Task: estimate the DFT (PBEsol) result for Ru2NiCuAl2 intermetallic in P4mm (under an applied pressure of 5 GPa).
Answer: theoretical energy gap 0.00 eV

Q: What does hybrid DFT (HSE06) give for Y2PdMn3Sn4 intermetallic in P-4m2 (in the Y2PdMn3Ga4 lattice)?
A: The net magnetization is 1.24 μ_B/atom.

Q: What does DFT (PBEsol) give for Mg3CdSe2Te2 in R3m?
A: The volume per atom is 30.0 A^3/atom.

Q: What does hybrid DFT (HSE06) give for Lu4ZrAg5 intermetallic in P4/mmm?
A: The formation energy from the elements is -0.23 eV atom⁻¹.

Q: What does DFT (PBEsol) give for Zr2MnIr2ZnAl2 in Fmm2?
A: The volume per atom is 15.2 A^3/atom.

Task: estimate the DFT (r2SCAN) result for Al5P4Sb in R3m (+1.5% uniaxial strain parallel to [0001]).
Answer: volume per atom 22.3 A^3/atom

In the lab, Ar (solid, Fm-3m) at ambient pressure shows an electron mass of 0.45 m_e (from Wannier series of methyl iodide impurity, impurity absorption spectra).
Q: What does r2SCAN+D3(BJ) give for hexagonal close-packed argon (under an applied pressure of 4 GPa)?
A: The electron band mass is 0.48 m0.

As measured, NbS3 (P-1) has a = 4.963, b = 6.73, c = 9.144 Å (single crystal, single-crystal X-ray diffraction, on the paper's own axes) and a density of 4.143 g/cm³ (distorted ZrSe3 type).
Task: estimate the HSE06+D3 result for niobium trisulfide-I in P-1.
Answer: lattice parameter a 4.949 Å, unit-cell parameter b 6.688 Å, lattice parameter c 9.271 Å, mass density 4.122 g/cc, ⟨dNN⟩ 2.229 Å and shortest center-to-vertex distance in the S coordination polyhedron 1.990 Å